Calculated properties

| crystal | space group | system | experiment | theory | remark | result |
|---|---|---|---|---|---|---|
| GeSi3 | R3m | +0.8% biaxial strain in the (0001) plane | - | r2SCAN | - | lattice constant a 3.914 Å; lattice constant c 18.96 Å; density 3.107 g/cm³; mean distance to the nearest neighbour 2.372 Å; shortest distance from Si to its first shell of neighbours 2.352 Å; longest distance from Si to its first shell of neighbours 2.406 Å |
| Al6P3As2Sb | P3m1 | - | - | HLE17 | - | mean electron effective mass 0.27 m_e |
| orthorhombic Au4Pd6LaSr | Immm | - | - | PBEsol | - | volume 19.0 Å³/atom |
| trigonal Cu2ZrLaSb2 | P-3m1 | - | - | PBEsol | - | calculated band gap 0.00 eV |
| tetragonal ordered Cs0.5Rb0.5CdSb | P4mm | - | - | PET-MAD-S 1.6 (machine-learned potential) | without LO-TO splitting | highest zone-center phonon frequency 136 cm-1 |
| cubic BiNaRbKF6 | F-43m | on the lattice of KRbNaInF6 | - | HSE06+BSE | - | binding energy of the lowest direct exciton 1.835 eV; energy of the lowest bright exciton 4.640 eV; refractive index at 589 nm with excitons 1.659 |
| orthorhombic ordered In0.2Ga0.2Al0.6As | Imm2 | - | - | PBEsol | - | volume 23.9 Å³/atom |
| orthorhombic AlCuSTe | I212121 | - | - | PET-OMat-S (machine-learned potential) | - | bulk modulus 60 GPa |
| hexagonal ordered Cs0.5K0.5LaO2 | P-6m2 | - | - | PBEsol | - | volume 19.4 Å³/atom |
| orthorhombic ordered Al2Zr0.5Ti0.5O5 | Amm2 | - | - | PBEsol | without LO-TO splitting | highest zone-center phonon frequency 853 cm-1 |
| RhNiMgIn | Pmmm | - | - | r2SCAN | - | density 8.316 g/cm³; mean distance to the nearest neighbour 2.678 Å; mean distance from Mg to its 8 nearest neighbours 2.698 Å; mean distance from In to its 8 nearest neighbours 2.698 Å |
| tetragonal CuAu3 | I4/mmm | -1.2% biaxial strain in the (100) plane | - | r2SCAN | - | density of states within about 0.2 eV of the Fermi level 0.275 states/eV per atom; mean Fermi velocity 11.74 10⁵ m/s; energy relative to the unstrained cell 0.402 meV/atom; mean in-plane stress, positive in tension -0.551 GPa |
| tetragonal SnCaN2 | I-42d | - | - | PBEsol | - | formation energy -0.51 eV/atom |
| monoclinic HgCN2 | P21/c | -2.4% uniaxial strain along [001] | HgCN2 (P21/c): a = 5.552 Å (diffraction by Liu et al., on the paper's own axes) | r²SCAN+rVV10 | - | lattice constant a 5.474 Å; lattice constant b 7.026 Å; lattice constant c 6.562 Å; density 6.737 g/cm³; mean distance to the nearest neighbour 1.435 Å; shortest distance from N to its first shell of neighbours 1.187 Å |
| tetragonal BaFCl | P4/nmm | on the lattice of EuFCl | - | PBEsol | without LO-TO splitting | highest zone-center phonon frequency 355 cm-1 |
| tetragonal ordered Ba5Mg0.5Cd0.5 | I4/mmm | - | - | PBEsol | - | elastic constant C44 10.11 GPa; Poisson's ratio (Hill average) 0.215; longitudinal speed of sound in a polycrystal 2.221 km/s; transverse speed of sound in a polycrystal 1.339 km/s; elastic Debye temperature 118.6 K |